{"formula": "tetragonal NiMn2Cr", "sg": "P4/mmm", "case": "uniaxial [100] strain of -0.75%", "xc": "optPBE-vdW", "remark": "doubtful", "density of states within about 0.2 eV of the Fermi energy [states/eV per atom]": 0.910, "Fermi velocity averaged over the Fermi surface [10⁵ m/s]": 2.126, "spin polarization near the Fermi level [%]": -48.09, "largest on-site spin moment [μ_B]": 2.696, "strain energy Es [meV/atom]": 0.256, "σ (uniaxial, tension positive) [GPa]": -0.741}
{"formula": "cubic GaAu2Sc", "sg": "Fm-3m", "xc": "DFT-PBEsol", "density of states within about 0.2 eV of the Fermi energy [states/eV per atom]": 0.422, "Fermi velocity averaged over the Fermi surface [10⁵ m/s]": 7.565, "Hill shear modulus [GPa]": 15.63, "Hill-averaged Young's modulus [GPa]": 44.99, "C11 [GPa]": 129.7, "C12 [GPa]": 121.0}
{"formula": "W2IrNi", "sg": "Pmmm", "xc": "TM", "density of states within about 0.2 eV of the Fermi energy [states/eV per atom]": 0.698, "Fermi velocity averaged over the Fermi surface [10⁵ m/s]": 3.690}
{"formula": "rhombohedral Sn4Ni2Pd", "sg": "R-3m", "case": "at a pressure of 16 GPa", "xc": "TASK", "density of states within about 0.2 eV of the Fermi energy [states/eV per atom]": 0.270}
{"formula": "B2 PdCu", "sg": "Pm-3m", "case": "-0.5% biaxial strain in the (111) plane", "xc": "DFT (r2SCAN)", "density of states within about 0.2 eV of the Fermi energy [states/eV per atom]": 0.813, "Fermi velocity averaged over the Fermi surface [10⁵ m/s]": 3.468, "strain energy Es [meV/atom]": 0.691, "mean in-plane stress σ∥ (positive = tensile) [GPa]": -1.706}
{"formula": "Ca2VO4", "sg": "I4/mmm", "case": "on the lattice of Sr2VO4", "xc": "PBEsol+SOC", "density of states within about 0.2 eV of the Fermi energy [states/eV per atom]": 0.314, "largest on-site spin moment [μ_B]": 0.800, "maximum absolute local orbital moment [μ_B]": 0.025}
{"formula": "trigonal Ga2Cu2ScMg", "sg": "P-3m1", "xc": "LDA+SOC", "density of states within about 0.2 eV of the Fermi energy [states/eV per atom]": 0.449}
{"formula": "CuNb2Sb3", "sg": "P-4m2", "case": "-0.75% uniaxial strain along [001]", "xc": "hybrid DFT (HSE06)", "density of states within about 0.2 eV of the Fermi energy [states/eV per atom]": 0.443, "strain energy Es [meV/atom]": 0.562, "σ (uniaxial, tension positive) [GPa]": -1.582}
{"formula": "Li2IrGa", "sg": "F-43m", "xc": "rSCAN", "density of states within about 0.2 eV of the Fermi energy [states/eV per atom]": 0.276, "Fermi velocity averaged over the Fermi surface [10⁵ m/s]": 8.676}
{"formula": "YRhCuSi2", "sg": "I-4m2", "case": "on the lattice of YAuCuSi2", "xc": "DFT-PBEsol", "density of states within about 0.2 eV of the Fermi energy [states/eV per atom]": 0.629, "direction-averaged Drude plasma frequency [eV]": 4.681, "free-carrier plasma energy in the ab plane [eV]": 4.090, "Drude plasma energy ħω_p along the c axis [eV]": 5.682, "ρ × λ (directional average) [10⁻¹⁶ Ω m²]": 11.03, "ρλ perpendicular to the c-axis [10⁻¹⁶ Ω m²]": 13.74}
{"formula": "tetragonal Sn3NiBa", "sg": "I4mm", "xc": "DFT (r2SCAN)", "density of states within about 0.2 eV of the Fermi energy [states/eV per atom]": 0.357, "direction-averaged Drude plasma frequency [eV]": 4.185, "free-carrier plasma energy in the ab plane [eV]": 4.465, "Drude plasma energy ħω_p along the c axis [eV]": 3.561, "ρ × λ (directional average) [10⁻¹⁶ Ω m²]": 19.38, "ρλ perpendicular to the c-axis [10⁻¹⁶ Ω m²]": 17.16}
{"formula": "PtAl", "sg": "C2/m", "xc": "DFT (r2SCAN)", "density of states within about 0.2 eV of the Fermi energy [states/eV per atom]": 0.177, "Fermi velocity averaged over the Fermi surface [10⁵ m/s]": 8.069, "direction-averaged Drude plasma frequency [eV]": 4.972, "ρ × λ (directional average) [10⁻¹⁶ Ω m²]": 18.96, "ΔE relative to P213 [meV/atom]": 75.37}
{"formula": "tetragonal GaAgZr2", "sg": "P4/mmm", "xc": "WC", "density of states within about 0.2 eV of the Fermi energy [states/eV per atom]": 0.851, "Fermi velocity averaged over the Fermi surface [10⁵ m/s]": 3.863}
{"formula": "Sn3Pb3Si2", "sg": "P3m1", "case": "+1% biaxial strain in the (0001) plane, other dimensions held", "xc": "DFT (r2SCAN)", "density of states within about 0.2 eV of the Fermi energy [states/eV per atom]": 0.182, "strain energy Es [meV/atom]": 1.809, "mean in-plane stress σ∥ (positive = tensile) [GPa]": 0.908}
{"formula": "Ba2MgAu", "sg": "Amm2", "xc": "DFT (LDA)", "density of states within about 0.2 eV of the Fermi energy [states/eV per atom]": 0.752, "Fermi velocity averaged over the Fermi surface [10⁵ m/s]": 3.413}
{"formula": "BaRhCu2", "sg": "R-3m", "xc": "r2SCAN+SOC", "density of states within about 0.2 eV of the Fermi energy [states/eV per atom]": 0.485, "Fermi velocity averaged over the Fermi surface [10⁵ m/s]": 5.008}
{"formula": "Y2LuAuZn2", "sg": "P-3m1", "xc": "hybrid DFT (HSE06)", "density of states within about 0.2 eV of the Fermi energy [states/eV per atom]": 0.584}
{"formula": "orthorhombic NiRuMo2", "sg": "Pmmm", "xc": "hybrid DFT (HSE06)", "density of states within about 0.2 eV of the Fermi energy [states/eV per atom]": 0.522, "Fermi velocity averaged over the Fermi surface [10⁵ m/s]": 5.852, "ΔE relative to P4/mmm [meV/atom]": 63.28}
{"formula": "HfPt2Ga", "sg": "P63/mmc", "xc": "DFT-PBEsol", "density of states within about 0.2 eV of the Fermi energy [states/eV per atom]": 0.422}
{"formula": "delta′-NbN", "case": "+0.5% equibiaxial strain in (11-20)", "xc": "DFT (r2SCAN)", "density of states within about 0.2 eV of the Fermi energy [states/eV per atom]": 0.184, "Fermi velocity averaged over the Fermi surface [10⁵ m/s]": 4.382, "strain energy Es [meV/atom]": 1.141, "mean in-plane stress σ∥ (positive = tensile) [GPa]": 3.350}
{"formula": "tetragonal CuAuPt4", "sg": "P4/mmm", "xc": "hybrid DFT (HSE06)", "density of states within about 0.2 eV of the Fermi energy [states/eV per atom]": 0.791}
{"formula": "tetragonal InRuZr2", "sg": "P4/mmm", "case": "at a pressure of 8 GPa", "xc": "DFT (r2SCAN)", "density of states within about 0.2 eV of the Fermi energy [states/eV per atom]": 0.724, "Fermi velocity averaged over the Fermi surface [10⁵ m/s]": 3.036}
{"formula": "cubic Al7Ni", "sg": "Fm-3m", "case": "at the lattice parameters of TiAl7", "xc": "vdW-DF-C09", "remark": "doubtful: the k-mesh, or the interpolation on it, may be too coarse", "density of states within about 0.2 eV of the Fermi energy [states/eV per atom]": 0.491}
{"formula": "rhombohedral GaZn3Ni3", "sg": "R-3m", "xc": "hybrid DFT (HSE06)", "remark": "doubtful", "density of states within about 0.2 eV of the Fermi energy [states/eV per atom]": 0.264}
{"formula": "NbIrRhPt", "sg": "Pmmm", "xc": "DFT-PBEsol", "density of states within about 0.2 eV of the Fermi energy [states/eV per atom]": 0.602, "Fermi velocity averaged over the Fermi surface [10⁵ m/s]": 4.183, "Hill shear modulus [GPa]": 167.5, "Hill-averaged Young's modulus [GPa]": 424.8, "direction-averaged Drude plasma frequency [eV]": 4.959, "ρ × λ (directional average) [10⁻¹⁶ Ω m²]": 10.06}
{"formula": "trigonal AlGa3N3As", "sg": "P3m1", "case": "+1.2% [1-100]/[11-20] shear strain", "xc": "DFT-PBEsol", "density of states within about 0.2 eV of the Fermi energy [states/eV per atom]": 0.134, "strain energy Es [meV/atom]": 0.520, "shear stress component [GPa]": 1.016}
{"formula": "tetragonal Rh2FeTi3", "sg": "P4/mmm", "xc": "hybrid DFT (HSE06)", "remark": "doubtful", "density of states within about 0.2 eV of the Fermi energy [states/eV per atom]": 0.425}
{"formula": "orthorhombic GaTa3C", "sg": "Cmcm", "xc": "DFT (r2SCAN)", "density of states within about 0.2 eV of the Fermi energy [states/eV per atom]": 0.357}
{"formula": "rhombohedral Ge3Sn6C", "sg": "R3m", "xc": "GAM", "density of states within about 0.2 eV of the Fermi energy [states/eV per atom]": 0.164}
{"formula": "cubic ZrGe", "sg": "Fm-3m", "xc": "MS-B86bl", "density of states within about 0.2 eV of the Fermi energy [states/eV per atom]": 0.242, "Fermi velocity averaged over the Fermi surface [10⁵ m/s]": 4.721}
{"formula": "tetragonal AgLa5", "sg": "P4/mmm", "case": "+3% biaxial strain in (110), no Poisson relaxation", "xc": "hybrid DFT (HSE06)", "density of states within about 0.2 eV of the Fermi energy [states/eV per atom]": 1.436, "strain energy Es [meV/atom]": 11.35, "mean in-plane stress σ∥ (positive = tensile) [GPa]": 1.607}
{"formula": "hcp Al", "xc": "DFT (r2SCAN)", "density of states within about 0.2 eV of the Fermi energy [states/eV per atom]": 0.385, "Fermi velocity averaged over the Fermi surface [10⁵ m/s]": 15.34, "direction-averaged Drude plasma frequency [eV]": 12.72, "free-carrier plasma energy in the ab plane [eV]": 12.46, "Drude plasma energy ħω_p along the c axis [eV]": 13.23, "ρ × λ (directional average) [10⁻¹⁶ Ω m²]": 4.942, "experimental value": "Al (Fm-3m): plasma energy 14.8 eV, plasma energy 14.98 eV, product of resistivity and mean free path 7.6 10⁻¹⁶ Ω m² (single crystal, by Fuchs' model, residual resistivity against thickness); Al (fcc, Fm-3m): plasma energy 14.75 eV (optical)"}